At the r²SCAN level, ZrAl3-type Pd3In (starting from I4/mmm structure 1) shows a bulk modulus K of 161 GPa. At the EAM (force field) level, NiCu2Al (space group Cmmm, No. 65) (remark: doubtful: it relaxed to a cell whose proportions differ from the given one's by over 8%) shows a bulk modulus K of 75 GPa. According to PBEsol, Pd2ZnBi (space group Fm-3m, No. 225) has a bulk modulus K of 126 GPa. At the PET-OMat-S (machine-learned potential) level, ErVO3 (space group Pm-3m, No. 221) shows a bulk modulus K of 180 GPa. According to PET-OMat-S (machine-learned potential), PtAuZn2Ge2 (space group R3m, No. 160) has a bulk modulus K of 93 GPa. At the PET-OMat-S (machine-learned potential) level, Y2MnFePb2 (space group P-4m2, No. 115) shows a bulk modulus K of 65 GPa. At the MACE-MPA-0 (machine-learned potential) level, Sn2GeSi (space group P21/m, No. 11) shows a bulk modulus K of 52 GPa. At the PBEsol level, 4H diamond (C) shows a bulk modulus K of 452 GPa. Measurements on C (diamond, Fd-3m) find a bulk modulus of 442 GPa (isothermal). According to MACE-MPA-0 (machine-learned potential), CSi3 (space group P3m1, No. 156) has a bulk modulus K of 83 GPa. At the PET-OMat-S (machine-learned potential) level, FePd3B4 (space group Pm, No. 6) shows a bulk modulus K of 195 GPa. According to PET-MAD-S 1.6 (machine-learned potential), Y2AlN3 (space group Immm, No. 71) has a bulk modulus K of 170 GPa. At the MACE-MPA-0 (machine-learned potential) level, Li3Ti2SbO6 (space group C2/m, No. 12) (remark: doubtful: it relaxed to a cell whose proportions differ from the given one's by over 8%) shows a bulk modulus K of 117 GPa. At the PBE level, Ta (space group Im-3m, No. 229) shows a bulk modulus K of 196 GPa. Experimentally, it has a bulk modulus of 196.3 GPa (bcc, polycrystal, 298 K). According to vdW-DF, Ti (space group Fm-3m, No. 225) has a bulk modulus K of 105 GPa. In experiments on Ti (P63/mmc), the bulk modulus is 108 GPa (polycrystal, annealed, commercial purity). According to r2SCAN+D3(BJ), Cu2InScO4 (space group P-3m1, No. 164) (lattice parameters set to Cu2InAlO4 values) has a bulk modulus K of 223 GPa. At the MACE-MPA-0 (machine-learned potential) level, MnNbO4 (space group Cmmm, No. 65) (remark: not the ground state) shows a bulk modulus K of 157 GPa. At the MACE-MPA-0 (machine-learned potential) level, CuPt-ordered Ga2PAs (space group R3m) (on the lattice of Al2PAs) shows a bulk modulus K of 79 GPa. According to PET-OMat-S (machine-learned potential), Cs2SnPCl (space group P-6m2, No. 187) has a bulk modulus K of 18 GPa. At the MACE-MPA-0 (machine-learned potential) level, Lu2AsBi (space group R-3m, No. 166) shows a bulk modulus K of 65 GPa. According to PET-OMAD-S (machine-learned potential), B1 LaTe has a bulk modulus K of 78 GPa. When it is measured, the bulk modulus is 60.6 GPa. At the PET-OMat-S+D3(BJ) (machine-learned potential) level, InP (space group P63mc) (on the lattice of InAs) shows a bulk modulus K of 34 GPa. Experimentally, unstrained InP (cubic, F-43m) has a bulk modulus of 71 GPa. At the PBEsol level, RuCoSi2 (space group P4/mmm) shows a bulk modulus K of 256 GPa. According to Stillinger-Weber (force field), CdHgZn2S4 (space group P3m1, No. 156) has a bulk modulus K of 83 GPa. According to PET-OMAD-S (machine-learned potential), Cd5SSe4 (space group I-4m2, No. 119) has a bulk modulus K of 53 GPa.